{"compound": "K3Na3Ni4O8", "space_group": "P1", "system": "temperature: 300", "method": "HSE", "relative weight of the four-phonon channel in the scattering of phonons that carry heat, from HSE06-based Boltzmann transport at 300 K [%]": 11.8, "phonon mean free path at 50% cumulative lattice thermal conductivity at 300 K (BTE, HSE06) [nm]": 5.2}
{"compound": "CoGa₄", "space_group": "R3̄m", "method": "r²SCAN", "G-modulus [GPa]": 44, "E [GPa]": 111}
{"compound": "CdPt₅Ra₄", "space_group": "C2/m", "method": "GGA-PBEsol", "compression modulus [GPa]": 67}
{"compound": "LiMoO₃", "space_group": "R3c", "method": "r²SCAN", "polarised reflectance contrast ΔR at 633 nm [points]": 45, "⟨ε2^inter⟩ (λ = 800–2500 nm)": 2.6, "average C_abs/V of a small sphere in water (λ = 700–1350 nm) [μm² per μm³]": 31.1, "average C_abs/V of a small sphere in water (λ = 400–700 nm) [μm² per μm³]": 12.8}
{"compound": "Be₃C₄Mg₂W", "space_group": "P3̄m1", "system": "(101̄0)-oriented surface", "method": "r²SCAN", "γ_surf [J/m^2]": 1.85}
{"compound": "AlCu₂Sr", "space_group": "P6₃/mmc", "system": "spin-orbit: if heavy", "method": "r²SCAN", "r2SCAN electron-phonon resistivity at 300 K in the lowest-resistivity direction, including any SOC correction [μΩ·cm]": 7.36, "ratio of worst-direction to best-direction resistivity in r2SCAN, after any SOC correction": 7.66, "phonon contribution to the resistivity at 77 K from Ziman's formula with the r2SCAN functional and any spin-orbit coupling (SOC) correction [μΩ·cm]": 1.73, "phonon-limited TCR at 300 K (r2SCAN, including any SOC correction) [% per K]": 0.360, "Drude momentum relaxation time of electrons at 300 K in r2SCAN, with any spin-orbit coupling correction included [fs]": 14.3, "bare plasma frequency from the r2SCAN functional, after any correction for spin-orbit effects [eV]": 5.75}
{"compound": "A15 GeMo₃", "system": "(100)-oriented surface", "method": "GGA-PBEsol", "γ_surf [J/m^2]": 2.63}
{"compound": "LaNdO₄", "space_group": "Cm", "method": "r²SCAN, from the elastic constants", "longitudinal elastic wave velocity of the polycrystalline aggregate [km/s]": 5.74, "transverse elastic wave velocity vt of the polycrystalline material [km/s]": 2.98, "elastic Debye temperature [K]": 400}
{"compound": "Li₂N₅Zr₄", "space_group": "P3̄m1", "method": "r²SCAN", "room-temperature resistivity [μΩ·cm]": 54.0}
{"compound": "O₃W", "space_group": "I4̄3m", "method": "r²SCAN", "theoretical density [g/cm^3]": 6.91, "energy above the convex hull of competing phases [meV/atom]": -44, "atomisation energy per atom [eV per atom]": 6.43, "measured": "O3W (P21/c): density 7.13 g/cm³, cohesive energy 2439.8 kJ/mol (atomisation enthalpy at 298 K)"}
{"compound": "λ-Ta2O5", "space_group": "Pbam", "method": "HSE", "calculated minimum direct band gap [eV]": 3.77, "theoretical density [g/cm^3]": 8.53, "energy above the convex hull of competing phases [meV/atom]": 22, "measured": "Ta2O5 (Amm2): band gap 4.0 eV (powder, diffuse reflectance); Ta2O5 (phase not stated): density 8.2 g/cm³ (given as specific gravity)"}
{"compound": "Cs2WO4", "space_group": "C2/m", "method": "r²SCAN", "volume [Å3/atom]": 23.4}